Ga3SbN4 (Cm)
functional: MACE-MPA-0 (machine-learned potential)
remark: without LO-TO splitting
highest phonon wavenumber at q = 0 (without LO–TO splitting): 594 cm⁻¹

LaGa2 (P6/mmm)
functional: PBEsol
remark: without LO-TO splitting
highest phonon wavenumber at q = 0 (without LO–TO splitting): 249 cm⁻¹

ordered In0.5Ga0.5P0.5As0.5 (R3m), +1% biaxial strain parallel to (0001)
functional: PBEsol
remark: without LO-TO splitting
highest phonon wavenumber at q = 0 (without LO–TO splitting): 313 cm⁻¹

ordered MgZr0.5Ti0.5O3 (P4/mmm)
functional: PBEsol
remark: without LO-TO splitting
highest phonon wavenumber at q = 0 (without LO–TO splitting): 861 cm⁻¹

HfSi6C7 (R3m)
functional: PET-OMAD-S (machine-learned potential)
remark: without LO-TO splitting
highest phonon wavenumber at q = 0 (without LO–TO splitting): 893 cm⁻¹

HfGeSi4N8 (F-43m)
functional: PBEsol
remark: without LO-TO splitting
highest phonon wavenumber at q = 0 (without LO–TO splitting): 1031 cm⁻¹

t-Se, +1.6% biaxial strain parallel to (0001)
functional: optB88-vdW
remark: without LO-TO splitting
highest phonon wavenumber at q = 0 (without LO–TO splitting): 199 cm⁻¹
measured: unstrained Se (P3221): highest zone-centre phonon = 237 cm⁻¹ (Raman-active A1 mode)

ordered In0.5Ga0.5Se (R3m), ε_[1-100] = +3%, uniaxial
functional: PET-OMAD-S+D3(BJ) (machine-learned potential)
remark: without LO-TO splitting
highest phonon wavenumber at q = 0 (without LO–TO splitting): 264 cm⁻¹